Computed values

| formula | space group | system | method | remark | result | experiment |
|---|---|---|---|---|---|---|
| InOI | Pmmn | - | r2SCAN+rVV10 | - | volume per atom 24.1 Å3/atom | - |
| LiBe4AlN4 | P2/m | - | r²SCAN | - | energy above the convex hull of competing phases 28 meV/atom | - |
| PbZrSi2O8(100) | Pmma | against: GaN | band alignment (HSE06, as a correction to r2SCAN+rVV10) | - | HSE06 CBO vs. GaN -2.91 eV; hole barrier height Φh from GaN (HSE06) 2.64 eV; lower of the HSE06 electron and hole injection barriers from GaN -2.91 eV | - |
| CuScS2 | P3m1 | - | r2SCAN+rVV10 | - | net spin moment 0.00 μB/atom | - |
| ruthenium (0001) with an overlayer of osmium (strain −0.4%, temperature 105 °C, pressure 5 Pa) | - | - | RPBE | counted from water less hydrogen | ΔE(O*) 0.03 eV | - |
| TiC/(AlN)_11/GaN structure at ε = +0% with In in atomic plane 4 of the channel | - | - | GGA-PBEsol | planes in order from the GaN | sheet concentration Ns 15.3 10¹²/cm²; mean barrier height ⟨ΦB⟩ 2.14 eV; minimum rumpling of a nitride plane 0.57 Å; depth of the two-dimensional electron gas 7.70 Å; intersubband energy separation ΔE 0.995 eV | - |
| ZrSi2 | Cmcm | - | r2SCAN+rVV10 | - | volume per atom 16.6 Å3/atom | volume 16.79 Å³/atom (diffraction) |
| Br/Si3/Br (ε = +2%, ne = 2.5×10¹³ cm⁻²) | - | - | VASP (PBE, rigid bands) | - | bandgap Stark shift -24 meV | - |
| brown phase BaNd2CuO5(101) | - | - | r²SCAN | - | specific surface energy 1.10 J m⁻² | - |
| rock-salt BaPo | - | - | r2SCAN+rVV10 | - | density 6.30 g cm⁻³; energy above the convex hull of competing phases -278 meV/atom; cohesive energy Ec 4.20 eV/atom | density 6.3 g/cm³ (halite type) |
| GeSi3O8 | P3221 | - | r²SCAN | - | net spin moment 0.00 μB/atom | - |
| FeCo2Ni | Fm-3m | - | r²SCAN | - | density 8.70 g cm⁻³; energy above the convex hull of competing phases 99 meV/atom; cohesive energy Ec 4.72 eV/atom; DOS(EF) 0.68 per eV per atom | - |